Calculated properties

AlN (F-43m), +1% (001) biaxial strain | MEAM (force field) | average volume per atom: 10.4 Å³/atom; vs measured: unstrained AlN (P63mc): volume 10.43 Å³/atom (diffraction)
Lu5Co4Cu (P4/mmm) | HSE (remark: doubtful) | average volume per atom: 19.4 Å³/atom
RuFeBaO<sub>6</sub> (P312) | GGA-PBEsol (remark: doubtful) | average volume per atom: 13.8 Å³/atom
Cu2CdI4 (I-42m) | HSE | crystallographic density D<sub>x</sub>: 5.154 g/cm^3 | average nearest-neighbor distance: 2.675 Å | a-axis length: 6.193 Å | cell length c: 12.55 Å | mean Cd-site bond distance (CN = 4): 2.817 Å
Pd<sub>2</sub>NiTi (P4/mmm), pressure: 3 GPa | HSE | density of states within about 0.2 eV of the Fermi energy: 0.274 states/eV per atom | mean Fermi speed: 3.207 10⁵ m/s
Si<sub>3</sub>Ge<sub>5</sub> (Pmm2) | r²SCAN | formation energy from the elements: 0.01 eV/atom
TiNa<sub>2</sub>F<sub>6</sub> (P-31m) | evGW@r2SCAN | theoretical E<sub>g</sub>: 12.06 eV
MgAsO<sub>3</sub> (R-3) | r2SCAN+D4 | average volume per atom: 10.4 Å³/atom
Cu<sub>2</sub>FeCa<sub>3</sub>O<sub>6</sub> (C2/m) | r²SCAN | average volume per atom: 11.8 Å³/atom
kesterite-type SnZnCu<sub>2</sub>S<sub>4</sub>, +2.4% (001) biaxial strain | GGA-PBEsol (remark: without LO-TO splitting) | highest phonon wavenumber at q = 0 (without LO–TO splitting): 328 cm-1; vs measured: unstrained SnZnCu2S4 (I-4): highest zone-centre phonon 352 cm⁻¹ (single crystal, polarised Raman scattering)
IrPbF<sub>6</sub> (R-3) | GGA-PBEsol | formation energy from the elements: -1.80 eV/atom
half-Heusler InLiGe | GGA-PBEsol | density of states within about 0.2 eV of the Fermi energy: 0.040 states/eV per atom | Voigt–Reuss–Hill shear modulus: 36.73 GPa | E<sub>VRH</sub>: 87.96 GPa | C<sub>11</sub>: 90.69 GPa | C<sub>12</sub>: 27.37 GPa | C<sub>44</sub>: 40.55 GPa
Cd<sub>2</sub>Sc (P6/mmm) | HSE | bulk elastic modulus: 66 GPa
Ga<sub>5</sub>Al<sub>3</sub>Si<sub>4</sub>O<sub>20</sub> (P1) | SevenNet-0 (machine-learned potential) | formation energy from the elements: -2.51 eV/atom
ScTiCu (P4/nmm) | r²SCAN | product of resistivity and electron mean free path along the c direction: 12.95 10⁻¹⁶ Ω m²
SrCaAuAs (F-43m) | r²SCAN | formation energy from the elements: -1.09 eV/atom
CuY<sub>2</sub>La (P4mm) | AM05 (remark: doubtful) | mean Fermi speed: 2.382 10⁵ m/s
RbNaTe (P4/nmm) | HSE | theoretical direct band gap: 2.774 eV
Pb<sub>2</sub>Mo (I4/mcm) | LDA | formation energy from the elements: 0.30 eV/atom
ZnNa<sub>2</sub>SiSe<sub>4</sub> (I-42m) | N12 | C<sub>13</sub>: 12.09 GPa | C<sub>33</sub>: 94.23 GPa | C<sub>44</sub>: 14.33 GPa | ν<sub>VRH</sub>: 0.293
ZnHg<sub>2</sub>MgCd<sub>2</sub>S<sub>6</sub> (Cm) | r²SCAN | average volume per atom: 24.1 Å³/atom
Zn<sub>2</sub>Cd<sub>3</sub>Mg<sub>3</sub>O<sub>8</sub> (P4mm) | r²SCAN | average electron effective mass: 0.29 mₑ
ZnPtRhMn (F-43m) | PET-OMat-S (machine-learned potential) | v<sub>L</sub> (polycrystal): 4.707 km s⁻¹ | speed of sound (shear waves, polycrystal): 2.438 km s⁻¹ | Debye temperature Θ<sub>D</sub> from the average sound velocity: 335.5 K
MoN (P63/mmc), at 3 GPa | r²SCAN | density of states within about 0.2 eV of the Fermi energy: 0.357 states/eV per atom